DFT results

HSE run on Ni-Ru-Ir compound NiRuIr₂ (P4/mmm, tetragonal) finished: calculated energy gap = 0.00 eV
r2SCAN+rVV10 run on CaMgSb (calcium magnesium antimonide) (I4/mmm, tetragonal) finished: calculated energy gap = 0.00 eV
HSE run on YSc₂PuO₈ (yttrium scandium plutonium oxide) (Cmmm, orthorhombic) finished: calculated energy gap = 2.67 eV
HSE run on CuS (P63mc) finished: calculated energy gap = 0.00 eV
HSE run on C13H14Cl2N2Zn (P21/m) finished: calculated energy gap = 4.81 eV
HSE run on C₄H₁₆Cl₂CuN₄O₈ (P1̄, triclinic) finished: calculated energy gap = 3.97 eV
HSE run on Na₂InO₂F (Pmmn, orthorhombic) finished: calculated energy gap = 3.60 eV
HSE run on CsNaHgF₆ (cesium sodium mercury fluoride) (P312, trigonal) finished: calculated energy gap = 2.60 eV
HSE run on C8H7ClO3 (P21) finished: calculated energy gap = 4.96 eV
r²SCAN run on ZrTiSe₃ (zirconium titanium selenide) (C2/m, monoclinic) finished: calculated energy gap = 0.00 eV
r²SCAN run on Sr2Ga2Ge (C2/m) finished: calculated energy gap = 0.00 eV
HSE run on ordered Rb₁.₅Na₀.₅FeCl₄ (C2/m, monoclinic) finished: calculated energy gap = 3.70 eV
HSE run on PoCl3F (C2/m) finished: calculated energy gap = 3.95 eV
r²SCAN run on Gd3NiGa5 (P-62m) finished: calculated energy gap = 0.00 eV
r²SCAN run on iridium(IV) sulfide (C2/m, monoclinic) finished: calculated energy gap = 0.00 eV [measured: IrS2 (Pnma): band gap 0.9 eV (powder, 300 K, optical absorption)]
HSE run on Sn₅Se₇ (tin selenide) (C2/m, monoclinic) finished: calculated energy gap = 0.00 eV